{"formula": "triclinic In2MgSeSTe2", "sg": "P1", "xc": "DFT-PBEsol", "volume [Å³ per atom]": 30.6}
{"formula": "orthorhombic SnAg2BaS4", "sg": "I222", "xc": "hybrid DFT (HSE06)", "longest distance from Sn to its first shell of neighbours [Å]": 2.397}
{"formula": "tetragonal Si5C3Ge2", "sg": "I-4m2", "xc": "DFT-PBEsol", "remark": "without LO-TO splitting", "highest zone-center phonon [cm⁻¹]": 722}
{"formula": "cubic AuCa2As", "sg": "Fm-3m", "xc": "B3LYP", "computed band gap [eV]": 0.96}
{"formula": "CoRh2Ni", "sg": "I-4m2", "xc": "DFT (r2SCAN)", "density [g/cm³]": 10.64, "mean distance to the nearest neighbour [Å]": 2.594, "lattice constant a [Å]": 3.668, "lattice constant c [Å]": 7.504, "mean distance from the Ni site to its 12 nearest neighbours [Å]": 2.614}
{"formula": "Zn2RuGa3", "sg": "R-3m", "xc": "PBEsol+DMFT", "largest lasting moment of a d shell in the paramagnet [μB]": 0.059, "largest instantaneous moment of a d shell [μB]": 1.389, "mass enhancement of the quasiparticles": 1.077}
{"formula": "tetragonal Au2NiSi", "sg": "I-4m2", "xc": "DFT (r2SCAN)", "remark": "without LO-TO splitting", "highest zone-center phonon [cm⁻¹]": 179}
{"formula": "ZrNbAl", "sg": "I4/mmm", "xc": "PBEsol+DMFT", "computed band gap [eV]": 0.00}
{"formula": "2H-zinc sulphide", "case": "+4.5% shear strain between [1-100] and [0001]", "expt.": "unstrained ZnS (F-43m): highest zone-centre phonon 277 cm⁻¹ (Raman scattering at room temperature)", "xc": "DFT-PBEsol", "remark": "without LO-TO splitting", "highest zone-center phonon [cm⁻¹]": 338}
{"formula": "zinc-blende cadmium sulphide", "sg": "F-43m", "case": "+2.4% uniaxial strain along [111]", "xc": "DFT (LDA)", "lowest optical phonon at the zone centre (negative if imaginary) [cm⁻¹]": 241.2}
{"formula": "trigonal GaBNP", "sg": "P3m1", "case": "at 2 GPa", "xc": "r2SCAN+D3(BJ)", "volume [Å³ per atom]": 11.7}
{"formula": "orthorhombic Pt2SeS", "sg": "Fmmm", "xc": "optB88-vdW", "highest zone-centre vibration of the computed cell [cm⁻¹]": 377.5, "energy of mixing from PtS and PtSe in the P42/mmc structure [meV/atom]": 26.63}